Co2NBr [P3m1] by PET-OMat-S (machine-learned potential) => Hill shear modulus 28.02 GPa, E_Hill 70.71 GPa, elastic stiffness c11 133.9 GPa, elastic stiffness c12 75.00 GPa, elastic stiffness c13 15.62 GPa, elastic stiffness c33 49.28 GPa
CaZrGa2Si2 [Imm2] by PET-OMat-S (machine-learned potential) => lowest optical phonon frequency at Γ (imaginary shown as negative) -28.33 cm⁻¹
alpha-CuAlCl4, -0.5% uniaxial strain parallel to [001] by PBE+D3(BJ) => computed direct band gap 2.751 eV; vs experiment: unstrained CuAlCl4 (P-42c): optical gap 4.39 eV (powder, diffuse reflectance)
ordered HfSn0.5Si0.5O4 [Cmm2], biaxially strained by -1.5% in the (010) plane by GGA-PBE => longest O–neighbour distance in the first coordination sphere 2.107 Å, strain along the (010) plane normal 0.671 %
ordered WS0.75Se1.25 [P3m1], biaxially strained by +1% in the (0001) plane by r2SCAN+D3(BJ) => strain along the (0001) plane normal -0.411 %
CoSnS3 [R3c], ferromagnetic configuration by GGA-PBEsol (remark: doubtful) => electronic DOS in a window of about ±0.2 eV centered on the Fermi energy 0.327 states/eV per atom, spin polarization near EF 7.67 %
Ca2Fe2OS2F2 [I4/mmm] by GGA-PBEsol => crystal density 4.118 g/cm³, average nearest-neighbor distance ⟨dNN⟩ 2.233 Å, unit cell dimension a 3.836 Å, unit-cell parameter c 16.99 Å, average of the 4 shortest interatomic distances from the Ca site 2.326 Å
CdIn2SiO6 [I4/m] by MACE-MPA-0 (machine-learned potential) => lowest optical phonon frequency at Γ (imaginary shown as negative) -274.7 cm⁻¹
Ga4TeSeS2 [P3m1] by GW (G₀W₀@PBEsol) => computed direct band gap 1.078 eV
LiIO3 [P63], uniaxial strain ∥ [0001]: +3%, transverse dimensions constant by GGA-PBEsol => strain energy Es 1.553 meV atom⁻¹, uniaxial stress (tension positive) 1.681 GPa
Cu2MnSn [Ama2], +1.5% uniaxial strain parallel to [100] by GGA-PBEsol (remark: not the ground state) => unit cell dimension a 4.327 Å, b-axis length 9.416 Å, unit-cell parameter c 5.526 Å, crystal density 8.873 g/cm³, average nearest-neighbor distance ⟨dNN⟩ 2.602 Å, min. Cu–1NN distance 2.546 Å
In2AlP3 [Cc] by GGA-PBEsol => ΔEf -0.33 eV/atom